Calculations on SiSe2 [P21/c] with rVV10 yield a theoretical largest spacing between adjacent energy levels near the Fermi level of 1.986 eV and a theoretical energy separation between the highest filled and lowest empty states of 1.986 eV. In experiments on SiSe2 (phase not stated), the band gap is 2.4 eV.
With HSE06, we obtain for O substituting for N (next to 4 Sc and 2 Y) in Y2Sc5AlN8 [C2/m] (1 in 16) a theoretical largest spacing between adjacent energy levels near the Fermi level of 1.283 eV and a theoretical energy separation between the highest filled and lowest empty states of 0.000 eV.
With HSE06+D3(BJ), we obtain for a neutral iodine vacancy (V_I) (site 1 of 2) in NbOBrI₂ [#5] (30-site supercell) (remark: doubtful) a theoretical largest spacing between adjacent energy levels near the Fermi level of 1.036 eV.
With HSE06, we obtain for MgF2 [Pbcn] a theoretical largest spacing between adjacent energy levels near the Fermi level of 9.569 eV and a theoretical energy separation between the highest filled and lowest empty states of 9.569 eV. Experimentally, MgF2 (P42/mnm) has a band gap of 12.4 eV (reflectance).
Calculations on M-YTaO4 [C2/c] with HSE06 yield a theoretical largest spacing between adjacent energy levels near the Fermi level of 5.667 eV and a theoretical energy separation between the highest filled and lowest empty states of 5.667 eV. Experimentally, it has a band gap of 5.0 eV (transmittance).
Calculations on selenium at the oxygen position (Se_O) (site 4 of 4) in FeNaSO₄F [#2] (1-in-16 replacement) with GW (G₀W₀@r2SCAN) yield a theoretical largest spacing between adjacent energy levels near the Fermi level of 4.420 eV and a theoretical energy separation between the highest filled and lowest empty states of 4.420 eV.
Calculations on In2SeS [P63mc] with DD-RSH-CAM yield a theoretical largest spacing between adjacent energy levels near the Fermi level of 1.668 eV and a theoretical energy separation between the highest filled and lowest empty states of 1.668 eV.
With HSE06, we obtain for gold at the zinc position (Au_Zn) in stannite copper zinc silicon sulfide (1-in-4 replacement) a theoretical largest spacing between adjacent energy levels near the Fermi level of 2.314 eV and a theoretical energy separation between the highest filled and lowest empty states of 0.000 eV. Experimentally, undoped Cu2ZnSiS4 (orthorhombic, wurtzite-derived, Pmn21) has a band gap of 3.04 eV.